Calculated properties

We ran DFT (r2SCAN) on AgCsF5 (P4/nmm, #129) and found that its average volume per atom is 18.9 Å3/atom.
We ran G0W0 with spin-orbit coupling on Tl6SCl4 (P4/mnc, #128) and found that its calculated bandgap energy is 2.54 eV.
When LiGe2BN4 (Pc) is calculated with DFT (r2SCAN), the average volume per atom is 9.2 Å3/atom.
When CoCuRbF6 (Cc, #9) is calculated with r2SCAN+U, the lowest energy among non-FM spin configurations, referenced to FM is -35 meV per magnetic atom.
When BeCsF3 (Cmc21, #36) is calculated with an optimally tuned hybrid (PBE-based), the tuned short-range Fock exchange fraction α is 46.5 % and the spread of the WF selected for tuning is 1.12 Å².
When Fe3Y4C3 (Pm-3n, #223) is calculated with a learned potential, harmonic, on a structure that the potential relaxed and DFT didn't, the lowest zone-center optical phonon frequency (MLIP, imaginary shown as negative) is -20 cm⁻¹, the MLIP highest zone-center phonon frequency without the non-analytical correction is 938 cm⁻¹, the lowest phonon frequency at cell-doubling wavevectors from a machine-learning potential (negative if imaginary) is 33 cm⁻¹, the largest imaginary phonon frequency from a machine-learning potential (given as negative, 0 if none) is -20 cm⁻¹ and the phonon ω_max (MLIP) is 938 cm⁻¹.
When Rh3GdC (Pm-3m, #221) is calculated with DFT (r2SCAN), the formation energy from the elements is -0.50 eV atom⁻¹.
When SrLaVTcO6 (Pc) is calculated with r2SCAN+U, the calculated direct band gap is 0.99 eV.
When Ag3LaF12 (R3, #146) is calculated with DFT (r2SCAN), the calculated bandgap energy is 1.82 eV.
When Tc2LaKO6 (P4/mmm, #123) is calculated with r2SCAN+rVV10, the largest atom-resolved magnetic moment is 1.36 μB, the magnetization is 0.00 T and the lowest energy among non-FM spin configurations, referenced to FM is -412 meV per magnetic atom.
We ran DFT (r2SCAN) on PdRhMn2 (Fm-3m, #225) and found that its calculated bandgap energy is 0.00 eV.
We ran an optimally tuned hybrid (PBE-based) on chalcopyrite CuBS2 and found that its tuned short-range Fock exchange fraction α is 24.2 % and its spread of the WF selected for tuning is 3.67 Å².
When CoBi2O6 (P-31m, #162) is calculated with r2SCAN+U, the formation energy from the elements is -0.97 eV atom⁻¹.
When Rb2CuTaS4 (Fddd) is calculated with r2SCAN+rVV10, the mass per unit volume is 4.13 g/cm3, the energy relative to the most stable decomposition products is 6 meV/atom and the crystal binding energy relative to isolated atoms is 4.57 eV atom⁻¹.
We ran DFT (r2SCAN) on ReRbF5 (C2/m, #12) and found that its formation energy from the elements is -2.56 eV atom⁻¹.
We ran DFT (r2SCAN) on Ta2Ba3RaO9 (P-6, #174) and found that its calculated bandgap energy is 3.83 eV.
When V7O8 (I-42m, #121) is calculated with r2SCAN+U, the calculated bandgap energy is 0.00 eV.
When In2MgBr4 (Fd-3m, #227) is calculated with DFT (PBE), the net magnetic moment μ is 0.00 μB per atom.
When VMnCl6 (Fdd2, #43) is calculated with DFT (PBE), the mass per unit volume is 2.56 g/cm3, the energy relative to the most stable decomposition products is 16 meV/atom and the crystal binding energy relative to isolated atoms is 3.39 eV atom⁻¹.
When Pt3Cs2As4 (Fmmm, #69) is calculated with hybrid DFT (HSE06), the calculated bandgap energy is 0.00 eV.
When Ba2Zn4BiAs3 (P21/m) is calculated with DFT (r2SCAN), the net magnetic moment μ is 0.00 μB per atom.
We ran DFT (r2SCAN) on BeLiSb (P63mc, #186) and found that its formation energy from the elements is -0.33 eV atom⁻¹.
We ran DFT (r2SCAN) on Co4LuAs2 (P42/mnm, #136) and found that its largest atom-resolved magnetic moment is 1.58 μB, its magnetization is 0.70 T, its abs((N_↑ − N_↓)/(N_↑ + N_↓)) at EF is 30 % and its lowest energy among non-FM spin configurations, referenced to FM is 18 meV per magnetic atom.
We ran r2SCAN+rVV10 on Rb2WO4 (C2/m) and found that its incompressibility is 30 GPa.
We ran r2SCAN+rVV10 on K2Cd3Te4 (Ibam) and found that its formation energy from the elements is -0.79 eV atom⁻¹.
We ran r2SCAN+rVV10 on CoLiSe2 (I-42d, #122) and found that its net magnetic moment μ is 0.00 μB per atom.
When lithium borofluoride (LiBF4) (P-43m, #215) is calculated with DFT (PBE), the net magnetic moment μ is 0.00 μB per atom.
We ran DFT (r2SCAN) on Ga2Rh5Si (Pbam, #55) and found that its average volume per atom is 13.4 Å3/atom.
When silicon(IV) oxide (SiO2) (P61, #169) is calculated with DFT (r2SCAN), the incompressibility is 24 GPa. In the lab, SiO2 (P42/mnm) shows a bulk modulus of 316.1 GPa (single crystal, Hill average of measured single-crystal constants).
We ran r2SCAN+D4 on SbNS2Cl6 (Immm, #71) and found that its mass per unit volume is 2.66 g/cm3 and its energy relative to the most stable decomposition products is 75 meV/atom.
When LaCo2Ge2 (I4/mmm) is calculated with DFT (r2SCAN), the largest atom-resolved magnetic moment is 1.10 μB, the magnetization is 0.00 T, the abs((N_↑ − N_↓)/(N_↑ + N_↓)) at EF is 0.0 % and the lowest energy among non-FM spin configurations, referenced to FM is -23.9 meV per magnetic atom.
When Fe3LiK2P4 (Ibam, #72) is calculated with r2SCAN+rVV10, the average volume per atom is 19.8 Å3/atom.